DFT results

With CHGNet 0.3.0 (machine-learned potential), we obtain for rhombohedral ZnMgO2 [R-3m, no. 166] (ε_biax = +2% in the (0001) plane) a cell volume per atom of 10.1 A^3/atom.
Calculations on orthorhombic VWO4 [Cmmm, no. 65] with MACE-MPA-0 (machine-learned potential) (remark: doubtful: it relaxed to a cell whose proportions differ from the given one's by over 8%) yield a cell volume per atom of 11.5 A^3/atom.
Calculations on trigonal AlGaAsSb [P3m1, no. 156] with PET-MAD-S 1.6 (machine-learned potential) yield a cell volume per atom of 26.2 A^3/atom.
Calculations on orthorhombic GeZrO4 [Cmmm, no. 65] (-1% uniaxial deformation along [010]) with rigid-ion Morse (force field) yield a cell volume per atom of 11.0 A^3/atom. As measured, unstrained GeZrO4 (I41/a) has a volume of 10.41 Å³/atom (diffraction).